First-principles data

Calculations on defect chalcopyrite cadmium selenogallate with PET-OMAD-S (machine-learned potential) yield a volume of 25.3 Å³ per atom. Experiment gives it a volume of 25.28 Å³/atom (diffraction). With PBEsol, we obtain for BAl2As3 in P3m1 (remark: without LO-TO splitting) a highest zone-center phonon of 628 cm⁻¹. Calculations on Hf1 N2 Ti2 Zr1 in Amm2, #38 with PET-OMAD-S (machine-learned potential) yield a bulk modulus of 188 GPa. Calculations on C2 Hf1 Si1 in P-4m2, #115 with PBEsol (remark: without LO-TO splitting) yield a highest zone-center phonon of 745 cm⁻¹. Calculations on LiNO3 in R-3c with PBEsol yield a bulk modulus of 44 GPa. Experimentally, it has a bulk modulus of 40 GPa. With PBEsol, we obtain for ordered KI<sub>0.5</sub>Cl<sub>0.5</sub> in P4/mmm, #123 a bulk modulus of 14 GPa. Calculations on stishovite (SiO2) in P42/mnm (+2% uniaxial strain along [100]) with non-SCC DFTB (tight binding) yield a volume of 7.5 Å³ per atom. Experimentally, unstrained SiO2 (P42/mnm) has a volume of 7.76 Å³/atom (diffraction). With PBEsol, we obtain for ordered Sc<sub>0.5</sub>Al<sub>0.5</sub>N in P3m1, #156 (-3% (0001) biaxial strain) a longitudinal speed of sound in a polycrystal of 8.793 km/s, a transverse speed of sound in a polycrystal of 4.237 km/s and an elastic Debye temperature of 620.2 K. Calculations on wurtzite ZnO in P63mc (-2% uniaxial strain along [0001]) with Tersoff (force field) yield an energy relative to the unstrained cell of 2.184 meV/atom and a uniaxial stress, positive in tension of -2.953 GPa. With PBE, we obtain for PbSb2O6-type SrSb2O6 in P-31m a volume of 15.1 Å³ per atom. In experiments on SrSb2O6 (P-31m), the volume is 14.35 Å³/atom (294 K, diffraction). With vdW-DF-cx, we obtain for cubic strontium difluoride (+0.75% (110) biaxial strain) an energy relative to the unstrained cell of 0.718 meV/atom and a mean in-plane stress, positive in tension of 0.986 GPa. Calculations on MgO in Fm-3m with PET-OMat-S+D3(BJ) (machine-learned potential) yield a volume of 9.3 Å³ per atom. Measurements on it find a volume of 9.34 Å³/atom (diffraction). Calculations on zinc-blende ZnS in F-43m, #216 (under 7.5 GPa) with PBEsol (remark: doubtful) yield a mean linear thermal expansion coefficient at 300 K of 2.651 10⁻⁶/K. In the lab, ZnS (zincblende, F-43m) at ambient pressure shows a linear thermal expansion coefficient of 6.36 10⁻⁶/K (300 K). With mBJ, we obtain for YScGaN3 in P3m1 (-0.75% biaxial strain in the (0001) plane) a hole mass (harmonic mean over directions) of 0.762 m_e. With PBEsol, we obtain for zinc-blende cadmium(II) telluride (+2.4% (001) biaxial strain) an electron effective mass of 0.05 electron masses. In experiments on unstrained CdTe (F-43m), the electron mass is 0.11 m_e (298 K). Calculations on K1 Rb1 Te1 in F-43m, #216 with GW (G0W0@PBE) yield a calculated band gap of 3.60 eV. Calculations on B2 Mo<sub>0.5</sub>W<sub>0.5</sub> with PBEsol yield a density of 14.97 g/cm³, a mean distance to the nearest neighbour of 2.722 Å, a mean distance from Mo to its 8 nearest neighbours of 2.722 Å and a mean distance from W to its 8 nearest neighbours of 2.722 Å. With RPBE, we obtain for CsCl-type MgPd in Pm-3m, #221 (-1% (001) biaxial strain) a density of states within about 0.2 eV of the Fermi level of 0.419 states/eV per atom, a Drude plasma energy (mean over directions) of 7.264 eV, a Drude plasma energy (in the basal plane) of 7.052 eV, a Drude plasma energy (along c) of 7.671 eV, a resistivity times mean free path, ρλ (mean over directions) of 8.698 10⁻¹⁶ Ω m² and a resistivity times mean free path, ρλ (in the basal plane) of 8.744 10⁻¹⁶ Ω m². With PBE, we obtain for titanium orthosilicate in I-4, #82 (cell parameters taken from GeSiO<sub>4</sub>) an electron effective mass of 3.52 electron masses. Calculations on c-boron nitride with PBE yield a volume of 6.0 Å³ per atom. In experiments on it, the volume is 5.91 Å³/atom (diffraction). Calculations on ordered Mg<sub>0.5</sub>Cd<sub>0.5</sub>Se in P3m1, #156 with MS2 yield a volume of 27.4 Å³ per atom. Calculations on zinc-blende indium monophosphide in F-43m, #216 (-0.75% strain applied along the [001] axis) with PBE0@PBE yield a calculated smallest direct gap of 1.964 eV. In experiments on unstrained InP (zincblende, F-43m), the band gap is 1.34 eV (300 K). With LDA, we obtain for ordered Ge<sub>0.5</sub>Si<sub>0.5</sub>C in P-4m2, #115 (remark: without LO-TO splitting) a highest zone-center phonon of 799 cm⁻¹. With r2SCAN, we obtain for Rh in Fm-3m a density of states within about 0.2 eV of the Fermi level of 1.251 states/eV per atom and a mean Fermi velocity of 6.314 10⁵ m/s. Calculations on Ga1 N2 Y1 in P-4m2, #115 with PBEsol yield a long-wavelength refractive index (mean over directions) of 2.681. With PBEsol, we obtain for C1 Ti1 W1 in P3m1, #156 (remark: doubtful) a resistivity from phonons at 300 K (in the basal plane) of 75.60 μΩ cm, a resistivity from phonons at 300 K (along c) of 53.95 μΩ cm, an electron-phonon coupling constant λ of 0.189 and an electrons' mean free path at 300 K of 6.647 nm. With LDA, we obtain for C54-titanium disilicide (under 4 GPa) a density of states within about 0.2 eV of the Fermi level of 0.355 states/eV per atom. Calculations on C2 Mo1 Ti1 V1 in R3m, #160 with PBE (remark: doubtful: it includes the strain energy of another functional's geometry) yield a formation energy of -0.54 eV per atom. With PBEsol, we obtain for Ge4 Nb1 W1 in P4/mmm, #123 (cell parameters taken from VWGe<sub>4</sub>) a mean distance to the nearest neighbour of 2.673 Å and a mean distance from the Nb site to its 10 nearest neighbours of 2.698 Å. With PET-MAD-S 1.6 (machine-learned potential), we obtain for rock-salt HfC in Fm-3m a bulk modulus of 220 GPa. Experimentally, HfC (Fm-3m) has a bulk modulus of 241 GPa (298 K). Calculations on AlB2-type titanium diboride with PBEsol yield a density of states within about 0.4 eV of the Fermi level of 0.123 states/eV per atom, a shear modulus (Hill average) of 270.9 GPa, a Young's modulus (Hill average) of 606.5 GPa, an elastic constant C11 of 680.0 GPa, an elastic constant C12 of 69.90 GPa and an elastic constant C13 of 108.8 GPa. As measured, TiB2 (P6/mmm) has a shear modulus of 255 GPa (polycrystal, 293 K, evaluated trend of published measurements), a Young's modulus of 510 GPa (fiber), a C11 of 690 GPa (single crystal), a C12 of 56.5 GPa (single crystal, 300 K, rectangular parallelepiped resonance) and a C13 of 101 GPa (hexagonal). Calculations on matlockite-type BaFCl in P4/nmm, #129 with PBEsol yield a volume of 22.8 Å³ per atom. Experiment gives it a volume of 23.56 Å³/atom (diffraction).